Q: What does DFT-r2SCAN give for InNb3N4 (Pm-3m)?
A: The maximum magnetic moment on an individual atom is 0.39 μB, the μ_0M_s is 0.00 T, the abs(P(E$_{F}$)) is 0.00 % and the lowest energy among non-FM spin configurations, referenced to FM is -25 meV per magnetic atom.

Task: estimate the r²SCAN+U result for GaCrSbO$_{6}$ (P4$_{2}$nm, tetragonal) (remark: the magnetic order is undecided).
Answer: maximum magnetic moment on an individual atom 1.75 μB, μ_0M_s 0.00 T and lowest energy among non-FM spin configurations, referenced to FM 0.0 meV per magnetic atom

Task: estimate the revTPSS result for the Fe-Co-Al compound FeCo$_{3}$Al$_{2}$ (P-3m1, trigonal).
Answer: maximum magnetic moment on an individual atom 2.71 μB, μ_0M_s 0.87 T, abs(P(E$_{F}$)) 100 % and lowest energy among non-FM spin configurations, referenced to FM 64 meV per magnetic atom

Task: estimate the DFT-r2SCAN result for rock-salt MnO (Fm-3m).
Answer: maximum magnetic moment on an individual atom 4.17 μB, μ_0M_s 0.00 T and lowest energy among non-FM spin configurations, referenced to FM -116.5 meV per magnetic atom
When it is measured, the ordered moment is 4.58 μB (for Mn).

Task: estimate the DFT-r2SCAN result for Sr$_{2}$IrO$_{4}$ (strontium iridium oxide) (I4$_{1}$/acd, tetragonal) (remark: the magnetic order is undecided).
Answer: maximum magnetic moment on an individual atom 0.47 μB, μ_0M_s 0.12 T, abs(P(E$_{F}$)) 81 % and lowest energy among non-FM spin configurations, referenced to FM 0.0 meV per magnetic atom
When it is measured, the ordered moment is 0.208 μB (tetragonal layered perovskite, single crystal, for Ir, 4 K, single-crystal neutron diffraction) and the saturation moment per atom is 0.0071 μB (polycrystal, 5 K, weak ferromagnet, value at 70 kOe, magnetometry).

Task: estimate the r²SCAN+U result for Cr$_{2}$GeSeO$_{8}$ (Cmmm, orthorhombic).
Answer: maximum magnetic moment on an individual atom 2.33 μB, μ_0M_s 0.00 T and lowest energy among non-FM spin configurations, referenced to FM -46 meV per magnetic atom

Task: estimate the DFT-r2SCAN result for Mn$_{8}$Si$_{2}$B$_{3}$ (Pmmn, orthorhombic) (remark: the magnetic order is undecided).
Answer: maximum magnetic moment on an individual atom 3.16 μB, μ_0M_s 0.00 T, abs(P(E$_{F}$)) 0.00 % and lowest energy among non-FM spin configurations, referenced to FM -3 meV per magnetic atom

Task: estimate the DFT-r2SCAN result for Mg$_{2}$NiTa$_{2}$O$_{8}$ (magnesium nickel tantalum oxide) (C2/m, monoclinic) (remark: the magnetic order is undecided).
Answer: maximum magnetic moment on an individual atom 1.60 μB, μ_0M_s 0.16 T and lowest energy among non-FM spin configurations, referenced to FM 0.0 meV per magnetic atom

Task: estimate the DFT-r2SCAN result for spinel CoMn$_{2}$O$_{4}$.
Answer: maximum magnetic moment on an individual atom 3.28 μB, μ_0M_s 0.78 T and lowest energy among non-FM spin configurations, referenced to FM -111 meV per magnetic atom
Measurements on CoMn2O4 (spinel) find a saturation moment per atom of 0.014 μB (4 K).

Q: What does DFT-r2SCAN give for the Sr-Ag compound Sr$_{3}$Ag (Pnma, orthorhombic) (remark: the magnetic order is undecided)?
A: The maximum magnetic moment on an individual atom is 0.04 μB, the μ_0M_s is 0.03 T and the abs(P(E$_{F}$)) is 1 %.

Task: estimate the r²SCAN+U result for Sr$_{9}$Ni$_{7}$O$_{21}$ (strontium nickel oxide) (R-3c, rhombohedral) (remark: the magnetic order is undecided).
Answer: maximum magnetic moment on an individual atom 1.68 μB, μ_0M_s 0.00 T and lowest energy among non-FM spin configurations, referenced to FM 0.0 meV per magnetic atom

Q: What does DFT-r2SCAN give for K$_{3}$Ca(BO$_{3}$)$_{2}$ (P-3m1, trigonal) (remark: the magnetic order is undecided)?
A: The maximum magnetic moment on an individual atom is 0.11 μB and the μ_0M_s is 0.06 T.

Task: estimate the DFT-r2SCAN result for the Y-Hf-Sn compound YHfSn (P4/nmm, tetragonal) (remark: the magnetic order is undecided).
Answer: maximum magnetic moment on an individual atom 0.07 μB, μ_0M_s 0.01 T, abs(P(E$_{F}$)) 14 % and lowest energy among non-FM spin configurations, referenced to FM 0.0 meV per magnetic atom

Q: What does r²SCAN+rVV10 give for CrSbS$_{3}$ (Pnma, orthorhombic)?
A: The maximum magnetic moment on an individual atom is 2.75 μB, the μ_0M_s is 0.34 T and the lowest energy among non-FM spin configurations, referenced to FM is 1 meV per magnetic atom.
Experiment gives it an ordered moment of 2.37 μB (for Cr, neutron powder diffraction).

Task: estimate the DFT-r2SCAN result for ordered Mg$_{0.5}$Zn$_{0.5}$Co$_{2}$ (F-43m, cubic).
Answer: maximum magnetic moment on an individual atom 1.86 μB, μ_0M_s 1.02 T, abs(P(E$_{F}$)) 60 % and lowest energy among non-FM spin configurations, referenced to FM 107 meV per magnetic atom

Task: estimate the r²SCAN+U result for PdCrTiO$_{6}$ (palladium chromium titanium oxide) (P4$_{2}$nm, tetragonal).
Answer: maximum magnetic moment on an individual atom 1.77 μB, μ_0M_s 0.25 T and lowest energy among non-FM spin configurations, referenced to FM 2 meV per magnetic atom

Q: What does DFT-r2SCAN give for Na$_{2}$HgF$_{6}$ (sodium mercury fluoride) (Pnnm, orthorhombic)?
A: The maximum magnetic moment on an individual atom is 0.59 μB, the μ_0M_s is 0.18 T and the lowest energy among non-FM spin configurations, referenced to FM is 2 meV per magnetic atom.

Task: estimate the DFT-r2SCAN result for La$_{2}$CoIrO$_{6}$ (lanthanum cobalt iridium oxide) (P2$_{1}$/c, monoclinic).
Answer: maximum magnetic moment on an individual atom 2.61 μB, abs(P(E$_{F}$)) 100 % and lowest energy among non-FM spin configurations, referenced to FM 6 meV per magnetic atom

Q: What does DFT-r2SCAN give for Mn$_{6}$SbO$_{12}$ (R-3, rhombohedral)?
A: The maximum magnetic moment on an individual atom is 3.27 μB, the μ_0M_s is 0.00 T, the abs(P(E$_{F}$)) is 0.00 % and the lowest energy among non-FM spin configurations, referenced to FM is -10 meV per magnetic atom.

Task: estimate the DFT-r2SCAN result for the Ca-Nb-Tc compound CaNb$_{2}$Tc$_{3}$ (P4/mmm, tetragonal) (remark: the magnetic order is undecided).
Answer: maximum magnetic moment on an individual atom 0.36 μB, μ_0M_s 0.10 T, abs(P(E$_{F}$)) 10 % and lowest energy among non-FM spin configurations, referenced to FM 1 meV per magnetic atom

Q: What does r²SCAN+U give for Cu$_{3}$NiO(PO$_{4}$)$_{2}$ (P2$_{1}$/c, monoclinic)?
A: The maximum magnetic moment on an individual atom is 1.73 μB, the μ_0M_s is 0.00 T and the lowest energy among non-FM spin configurations, referenced to FM is -11 meV per magnetic atom.

Task: estimate the DFT-r2SCAN result for the Hf-Ta-Mn compound Hf$_{2}$TaMn$_{3}$ (P-3m1, trigonal).
Answer: maximum magnetic moment on an individual atom 0.91 μB, μ_0M_s 0.18 T, abs(P(E$_{F}$)) 74 % and lowest energy among non-FM spin configurations, referenced to FM 9 meV per magnetic atom

Q: What does r²SCAN+rVV10 give for tetragonal CoSe?
A: The maximum magnetic moment on an individual atom is 1.62 μB, the μ_0M_s is 0.00 T, the abs(P(E$_{F}$)) is 0.00 % and the lowest energy among non-FM spin configurations, referenced to FM is -55 meV per magnetic atom.

Q: What does DFT-r2SCAN give for the Ac-Mg-Pb compound AcMgPb (I4/mmm, tetragonal) (remark: the magnetic order is undecided)?
A: The maximum magnetic moment on an individual atom is 0.05 μB, the μ_0M_s is 0.02 T and the abs(P(E$_{F}$)) is 30 %.

Task: estimate the rev-vdW-DF2 result for LiSr2Ge (R3m) (remark: the magnetic order is undecided).
Answer: maximum magnetic moment on an individual atom 0.04 μB, μ_0M_s 0.04 T and abs(P(E$_{F}$)) 45 %

Task: estimate the DFT-r2SCAN result for the Mn-Fe-Al compound Mn$_{3}$FeAl$_{4}$ (P4/mmm, tetragonal).
Answer: maximum magnetic moment on an individual atom 3.15 μB, μ_0M_s 0.06 T, abs(P(E$_{F}$)) 18 % and lowest energy among non-FM spin configurations, referenced to FM -38 meV per magnetic atom

Q: What does DFT-r2SCAN give for Gd$_{2}$AsO$_{5}$ (P-1, triclinic) (remark: the magnetic order is undecided)?
A: The maximum magnetic moment on an individual atom is 6.86 μB, the μ_0M_s is 0.00 T and the lowest energy among non-FM spin configurations, referenced to FM is -3 meV per magnetic atom.

Q: What does r²SCAN+U give for Ni$_{7}$O$_{8}$ (nickel oxide) (Fm-3m, cubic)?
A: The maximum magnetic moment on an individual atom is 1.66 μB, the μ_0M_s is 0.00 T and the lowest energy among non-FM spin configurations, referenced to FM is -107 meV per magnetic atom.

Task: estimate the DFT-r2SCAN result for the Fe-Co compound Fe$_{3}$Co$_{7}$ (P4/mmm, tetragonal).
Answer: maximum magnetic moment on an individual atom 3.06 μB, μ_0M_s 2.27 T, abs(P(E$_{F}$)) 51 % and lowest energy among non-FM spin configurations, referenced to FM 123 meV per magnetic atom
Measurements on Fe3Co7 (Im-3m) find a saturation magnetisation of 1.933 T (298 K).

Task: estimate the DFT-r2SCAN result for the Fe-Co-Al compound FeCo$_{4}$Al$_{3}$ (P4/mmm, tetragonal) (remark: the magnetic order is undecided).
Answer: maximum magnetic moment on an individual atom 3.04 μB, μ_0M_s 0.70 T, abs(P(E$_{F}$)) 45 % and lowest energy among non-FM spin configurations, referenced to FM -1 meV per magnetic atom

Q: What does DFT-r2SCAN give for GdVO$_{3}$ (gadolinium vanadium oxide) (Pnma, orthorhombic)?
A: The maximum magnetic moment on an individual atom is 6.84 μB, the μ_0M_s is 1.02 T and the lowest energy among non-FM spin configurations, referenced to FM is -26.1 meV per magnetic atom.

Task: estimate the r²SCAN+U result for Cu$_{5}$SnO$_{4}$(BO$_{3}$)$_{2}$ (P2$_{1}$/c, monoclinic) (remark: the magnetic order is undecided).
Answer: maximum magnetic moment on an individual atom 0.71 μB, μ_0M_s 0.06 T and lowest energy among non-FM spin configurations, referenced to FM -9 meV per magnetic atom